According to OFR2, the Nb-Ru compound Nb2Ru3 [No. 139] (constrained to the V2Ru3 lattice) has a density of states within about 0.2 eV of the Fermi level of 0.955 states/eV per atom.
At the vdW-DF-cx level, the Co-Pt-Al compound Co2PtAl4 [No. 44] shows a density of states within about 0.2 eV of the Fermi level of 0.490 states/eV per atom.
At the OFR2 level, FeRh4Si2 (iron rhodium silicide) [No. 166] shows a density of states within about 0.2 eV of the Fermi level of 0.282 states/eV per atom, a spin polarisation near the Fermi level of 26.98 % and a largest spin moment on one atom of 3.067 μB.
At the SCC-DFTB (tight binding) level, body-centered cubic Ag (uniaxially strained by +3.6% along [001]) shows a density of states within about 0.2 eV of the Fermi level of 0.346 states/eV per atom, a mean Fermi velocity of 11.55 10⁵ m/s, an energy relative to the unstrained cell of -2.604 meV/atom and a uniaxial stress, positive in tension of -0.393 GPa.
At the SCAN level, PdTaF6 (palladium tantalum fluoride) [No. 225] (at a pressure of 4 GPa) (remark: doubtful: the average over energy may be far from the value at the Fermi level itself, and can even change the other way) shows a density of states within about 0.2 eV of the Fermi level of 0.955 states/eV per atom.
At the DFT (PBEsol) level, MnPt5Sb (manganese platinum antimonide) [No. 123] shows a density of states within about 0.2 eV of the Fermi level of 0.468 states/eV per atom, a spin polarisation near the Fermi level of 40.02 %, a largest spin moment on one atom of 3.770 μB, a magnetocrystalline anisotropy (positive for an easy axis) of -0.080 meV/atom, a magnetocrystalline anisotropy per volume (positive for an easy axis) of -0.782 MJ/m³ and an orbital moment of the most magnetic element of 0.041 μB.
According to DFT (PBEsol), In2GeSTe2 [No. 156] has a density of states within about 0.2 eV of the Fermi level of 0.444 states/eV per atom.
At the hybrid DFT (HSE06) level, W3Au [Pm-3n] (+1.6% uniaxial strain along [111], other dimensions held) (remark: doubtful) shows a density of states within about 0.2 eV of the Fermi level of 0.622 states/eV per atom.
According to MS-PBEl, A15 Nb3Sn has a density of states within about 0.2 eV of the Fermi level of 1.414 states/eV per atom.
According to DFT (PBEsol), La2Ni4ZnGa3 [P-4m2] (+2.4% uniaxial strain along [110]) has a density of states within about 0.2 eV of the Fermi level of 0.772 states/eV per atom and a uniaxial stress, positive in tension of 0.170 GPa.
According to TASK, Fe2AlB2 [Cmmm] (+1.8% shear strain between [100] and [001]) has a density of states within about 0.2 eV of the Fermi level of 0.222 states/eV per atom, a spin polarisation near the Fermi level of -10.75 % and a largest spin moment on one atom of 1.745 μB. Measurements on unstrained Fe2AlB2 (Cmmm) find an ordered moment of 1.19 μB (powder, for Fe, 2 K, saturation magnetization per Fe atom).
According to SCAN+rVV10, the Cu-Au-In compound Cu2AuIn [No. 123] has a density of states within about 0.2 eV of the Fermi level of 0.272 states/eV per atom and a mean Fermi velocity of 11.72 10⁵ m/s.
According to BLYP, Zr2Ta2NbFe [C2/m] (remark: doubtful: the average over energy may be far from the value at the Fermi level itself, and can even change the other way) has a density of states within about 0.2 eV of the Fermi level of 0.911 states/eV per atom.
At the hybrid DFT (HSE06) level, the W-Ru compound WRu4 [No. 87] shows a density of states within about 0.2 eV of the Fermi level of 0.739 states/eV per atom, a shear modulus (Hill average) of 174.2 GPa, a Young's modulus (Hill average) of 447.6 GPa, an elastic constant C11 of 546.5 GPa, an elastic constant C12 of 235.5 GPa and an elastic constant C13 of 265.6 GPa.
At the SCAN+rVV10 level, Zr2Ni3Cu3 [R32] shows a density of states within about 0.2 eV of the Fermi level of 0.419 states/eV per atom.
At the vdW-DF-cx level, Rb2NbBr2I4 [No. 12] (uniaxially strained by +1.5% along [100]) shows a density of states within about 0.2 eV of the Fermi level of 0.992 states/eV per atom.
At the DFT (r2SCAN) level, ordered W0.5Mo0.5IrCo2 [No. 38] shows a density of states within about 0.2 eV of the Fermi level of 0.508 states/eV per atom, a spin polarisation near the Fermi level of 13.65 % and a largest spin moment on one atom of 1.173 μB.
At the DFT-LDA level, the Ag-Sc-In-Al compound AgScInAl [No. 47] (uniaxially strained by +1.5% along [010]) shows a density of states within about 0.2 eV of the Fermi level of 0.555 states/eV per atom and a mean Fermi velocity of 5.890 10⁵ m/s.
According to OFR2, the Pt-Ni-Cu compound PtNi6Cu [No. 123] has a density of states within about 0.2 eV of the Fermi level of 1.210 states/eV per atom, a spin polarisation near the Fermi level of -66.90 % and a largest spin moment on one atom of 0.625 μB.
At the DFT (PBEsol) level, the Hf-Ru-Co compound Hf5Ru4Co [No. 123] shows a density of states within about 0.2 eV of the Fermi level of 0.412 states/eV per atom.
At the DFT (r2SCAN) level, Y3Ga2SnGe (yttrium gallium tin germanide) [No. 8] shows a density of states within about 0.2 eV of the Fermi level of 0.542 states/eV per atom.
At the hybrid DFT (HSE06) level, BaVMnP2 (barium vanadium manganese phosphide) [No. 119] ((001) biaxial strain, ε = -2.25%) (remark: doubtful) shows a density of states within about 0.2 eV of the Fermi level of 0.175 states/eV per atom, a spin polarisation near the Fermi level of -81.37 % and a largest spin moment on one atom of 3.708 μB.
According to r²SCAN+SOC, Ti2S (titanium sulfide) [No. 194] has a density of states within about 0.2 eV of the Fermi level of 0.692 states/eV per atom.
At the HSEsol level, the V-Mo-Pt compound VMoPt8 [No. 83] shows a density of states within about 0.2 eV of the Fermi level of 0.700 states/eV per atom.
According to hybrid DFT (HSE06), Hf3AuN (hafnium gold nitride) [No. 221] (+2% biaxial strain parallel to (110), zero out-of-plane strain) has a density of states within about 0.2 eV of the Fermi level of 0.365 states/eV per atom.
According to DFT (r2SCAN), the Nb-Mo-Ru compound Nb3MoRu2 [No. 123] (remark: doubtful) has a density of states within about 0.2 eV of the Fermi level of 0.707 states/eV per atom.
According to SCAN, Ta2NbIr3Al3 [Amm2] has a density of states within about 0.2 eV of the Fermi level of 0.390 states/eV per atom.
According to TM, PtVGeSi [No. 99] (constrained to the PtNiGeSi lattice) has a density of states within about 0.2 eV of the Fermi level of 0.668 states/eV per atom and a mean Fermi velocity of 2.944 10⁵ m/s.
At the DFT (r2SCAN) level, La3B2C2As2 [No. 12] shows a density of states within about 0.2 eV of the Fermi level of 0.254 states/eV per atom.
According to hybrid DFT (HSE06), HfV2N (hafnium vanadium nitride) [No. 129] has a density of states within about 0.2 eV of the Fermi level of 0.655 states/eV per atom.
According to LDA (VWN), the Mo-Mn compound Mo2Mn [No. 139] (constrained to the Nb2Mn lattice) has a density of states within about 0.2 eV of the Fermi level of 1.341 states/eV per atom, a mean Fermi velocity of 2.655 10⁵ m/s, a spin polarisation near the Fermi level of 50.25 % and a largest spin moment on one atom of 2.185 μB.
At the DFT (r2SCAN) level, BaZnGa2 [Cmcm] shows a density of states within about 0.2 eV of the Fermi level of 0.302 states/eV per atom, a shear modulus (Hill average) of 20.78 GPa, a Young's modulus (Hill average) of 53.87 GPa, a Poisson's ratio (Hill average) of 0.296, a longitudinal speed of sound in a polycrystal of 3.494 km/s and a transverse speed of sound in a polycrystal of 1.880 km/s.